Calculated properties

Na2Ca5O5 in I4/mmm (wavelength: 633, thickness: 10) was studied in r2SCAN, for the best-conducting or the mean polarisation, where its energy of the lowest plasmon for the best-conducting or the mean polarisation equals 1.87 eV and its photon energy at which transitions between bands give an ε2 of 1 for the best-conducting or the mean polarisation equals 4.72 eV.

KGeSiH in C2/m was studied in r2SCAN with independent particles and r2SCAN's gap, where absorption reaches 1 per μm (remark: by direct transitions alone, 0.31 eV above the indirect gap), where its photon energy at which absorption reaches 1 per μm equals 1.64 eV.

Within PBEsol, fully quasi-harmonic, ZrNiBi in F-43m is found to have a mean linear thermal expansion at 300 K in the full quasi-harmonic approximation by PBEsol of 13.1 10⁻⁶/K.

Rb2MnCl4 in I4/mmm was studied in r2SCAN+rVV10, averaged at 300 K, where its mean hole mass equals 5.81 mₑ.

Within r2SCAN+rVV10, CsCl-type TlI is found to have an electron effective mass of 0.35 m_e.

VSbO4 in C2 was studied in r2SCAN, where its magnetic moment equals 0.0 μB/atom.

Ra2CaBr6 in P-62m was studied in r2SCAN, where its electronic permittivity equals 3.57.

Li6PCl3 in P3m1 was studied in PBE, where its volume equals 19 Å³/atom.

Zr5Sb4 in P63/mcm was studied in PBEsol, at 300 K with vibrations, where its volume at 300 K with vibrations by PBEsol equals 21.74 Å³ per atom.

beta-Be(OH)2 was studied in r2SCAN, where its density equals 1.97 g/cm³, its energy above competing phases equals -8 meV/atom and its cohesive energy equals 4.66 eV/atom. When Be(OH)2 (P212121) is measured, the density is 1.92 g/cm³ (behoite (β)) and the cohesive energy is 517.98 kcal/mol, or 4.4924 eV per atom (single crystal, atomization enthalpy at 298.15 K).

Within r2SCAN, LuTaN2 in R3m is found to have a density of 13.60 g/cm³, an energy above competing phases of 125 meV/atom and a cohesive energy of 7.07 eV/atom.

Cs4ZnGe3Cl12 in R3m was studied in r2SCAN+rVV10, where its volume equals 29 Å³/atom.

CeCo2Be2B4 in Immm was studied in PBE, where its volume equals 10 Å³/atom.

Within phonons alone in r2SCAN, at 300 K, NiCuAl2Si2 in P-4m2 is found to have a mean free path of electrons at 300 K in r2SCAN of 28.8 nm.

Within r2SCAN, β-SrBr2 in Fm-3m is found to have a magnetic moment of 0.0 μB/atom.

Within r2SCAN+rVV10, RbNaTiO3 in Cmcm is found to have a density of 3.86 g/cm³, an energy above competing phases of -20 meV/atom and a cohesive energy of 5.28 eV/atom.

rutile FeF2 in P42/mnm was studied in derived from harmonic phonons (r2SCAN+U, with PBEsol+U's Born charges), where its harmonic heat capacity per volume at 298 K by r2SCAN+U equals 2.92 MJ/(m³·K).

Within r2SCAN, GdNiGeH2 in P63/mmc is found to have a formation energy of -0.6 eV/atom.

Within r2SCAN, thortveitite-type Ca2As2O7 in C2/m is found to have an electron effective mass of 0.54 m_e.

Within r2SCAN, Li2YZn2As2 in R-3m is found to have a volume of 17 Å³/atom.

MgF2 in C2/m was studied in r2SCAN+rVV10, where its lowest optical vibration at Γ equals 37 cm⁻¹ and its highest vibration at Γ, with the longitudinal shift equals 633 cm⁻¹.

CsCu6Ge2 in P4/mmm was studied in the learned potential PET-MAD, at its own relaxed structure and not DFT's, where its volume in a learned potential, at its own relaxed structure equals 18.82 Å³ per atom, its formation energy in a learned potential, at its own relaxed structures equals 0.050 eV per atom and its energy above rivals in a learned potential, at its own relaxed structures equals 131 meV per atom.

SrNbO2N in Ima2 was studied in HSE06, where its calculated least direct gap equals 2.64 eV. When SrNbO2N (perovskite, I4/mcm) is measured, the band gap is 1.8 eV (powder, UV-vis diffuse reflectance spectroscopy).

Within r2SCAN, Ti2NbB2 in P4/mbm is found to have a formation energy of -0.6 eV/atom.

BiSF in P4/nmm was studied in r2SCAN+rVV10, where its volume equals 18 Å³/atom.

Within r2SCAN+rVV10, from the optical spectrum, SrPbI in P4/nmm is found to have a plasma energy of the free electrons of 4.96 eV.

Within r2SCAN+rVV10, K2Al2As2O7 in P63mc is found to have a volume of 16 Å³/atom.

Within r2SCAN, LiLuTl2 in I4/mmm is found to have a magnetic moment of 0.0 μB/atom.

Ca3CdBr8 in R-3m was studied in HSE06, where its calculated band gap equals 4.3 eV.

CrSI in F-43m was studied in r2SCAN+rVV10, where its hole mass in the heaviest direction equals 3.10 mₑ, its holes' distance to the next band at their edge equals 0.16 eV, its electrons' least distance to the next band, among the states near their edge equals 0.33 eV and its holes' least distance to the next band, among the states near their edge equals 0.00 eV.

ordered CaMg0.5Cd1.5 in P63/mmc was studied in r2SCAN, where its formation energy equals -0.3 eV/atom.

Within r2SCAN, LiBe2Zn2P3 in R-3m is found to have a magnetic moment of 0.0 μB/atom.